{"formula": "Cu2VO5", "sg": "P21/c", "xc": "r2SCAN+U+rVV10", "volume [Å³/atom]": 12.5}
{"formula": "KBa3Pt8", "sg": "R3m", "xc": "r2SCAN meta-GGA", "volume [Å³/atom]": 20.8}
{"formula": "Mg3Ir", "sg": "P63/mmc", "xc": "r2SCAN meta-GGA", "volume [Å³/atom]": 18.4, "experiment": "volume = 18.43 Å³/atom (diffraction)"}
{"formula": "LuSnO", "sg": "P4/nmm", "xc": "r2SCAN meta-GGA", "volume [Å³/atom]": 19.2}
{"formula": "CdAl4As4Se", "sg": "R3m", "xc": "r2SCAN+rVV10", "volume [Å³/atom]": 23.6}
{"formula": "MgPt7", "sg": "Fm-3m", "xc": "r2SCAN meta-GGA", "volume [Å³/atom]": 15.2}
{"formula": "cesium strontium bromide (CsSrBr3)", "sg": "Pnma", "xc": "r2SCAN+rVV10", "volume [Å³/atom]": 39.8}
{"formula": "Cd7P10", "sg": "Fdd2", "xc": "r2SCAN+rVV10", "volume [Å³/atom]": 21.5, "experiment": "volume = 21.49 Å³/atom (diffraction)"}
{"formula": "MgZrGa2", "sg": "P4/mmm", "xc": "r2SCAN meta-GGA", "volume [Å³/atom]": 17.8}
{"formula": "Cu2CdSnTe4", "sg": "I-42m", "xc": "HSE06 hybrid DFT", "volume [Å³/atom]": 30.5}
{"formula": "MgZnSeS", "sg": "P3m1", "xc": "r2SCAN+rVV10", "volume [Å³/atom]": 22.6}
{"formula": "La2Ir2Ga", "sg": "C2/c", "xc": "r2SCAN meta-GGA", "volume [Å³/atom]": 22.2}
{"formula": "LiPdAu2O4", "sg": "P42/mmc", "xc": "r2SCAN meta-GGA", "volume [Å³/atom]": 12.2}
{"formula": "Sn5SbTe4", "sg": "I4/mmm", "xc": "r2SCAN+rVV10", "volume [Å³/atom]": 30.9}
{"formula": "Pd2Sn", "sg": "Pnma", "xc": "r2SCAN meta-GGA", "volume [Å³/atom]": 16.8}
{"formula": "HgZn2S3", "sg": "Cc", "xc": "r2SCAN+rVV10", "volume [Å³/atom]": 21.2}
{"formula": "AgInSnSe4", "sg": "I-4", "xc": "r2SCAN+rVV10", "volume [Å³/atom]": 27.9}
{"formula": "AuInO2", "sg": "P63/mmc", "xc": "r2SCAN meta-GGA", "volume [Å³/atom]": 14.8}
{"formula": "LiCa2Ge2", "sg": "C2/m", "xc": "r2SCAN meta-GGA", "volume [Å³/atom]": 22.9}
{"formula": "Ti3Pd4", "sg": "I4/mmm", "xc": "r2SCAN meta-GGA", "volume [Å³/atom]": 15.5}
{"formula": "Pt3Te8", "sg": "R-3", "xc": "r2SCAN meta-GGA", "volume [Å³/atom]": 26.2}
{"formula": "Zr3Pd12Cd", "sg": "P4/mmm", "xc": "r2SCAN meta-GGA", "volume [Å³/atom]": 16.0}
{"formula": "Sr3Zr2O7", "sg": "I4/mmm", "xc": "r2SCAN meta-GGA", "volume [Å³/atom]": 14.9}
{"formula": "chalcopyrite BeSnAs2", "xc": "r2SCAN+rVV10", "volume [Å³/atom]": 22.0}
{"formula": "NiIr3B3", "sg": "R-3", "xc": "r2SCAN+rVV10", "volume [Å³/atom]": 10.9}
{"formula": "Sc5TaC4", "sg": "Cm", "xc": "r2SCAN+rVV10", "volume [Å³/atom]": 15.0}
{"formula": "ZrAl", "sg": "Fm-3m", "xc": "r2SCAN meta-GGA", "volume [Å³/atom]": 21.6}
{"formula": "Au(SeO3)Br", "sg": "P-1", "xc": "r2SCAN+rVV10", "volume [Å³/atom]": 18.3}
{"formula": "Y5Se6", "sg": "C2/m", "xc": "r2SCAN meta-GGA", "volume [Å³/atom]": 25.7}
{"formula": "BiCu3Te3", "sg": "R-3", "xc": "r2SCAN+rVV10", "volume [Å³/atom]": 24.6}
{"formula": "InGa3(NO2)4(NO3)16", "sg": "I-4", "xc": "HSE06+D3", "volume [Å³/atom]": 13.3}
{"formula": "HgZnTe2", "sg": "I-42d", "xc": "r2SCAN+rVV10", "volume [Å³/atom]": 31.1}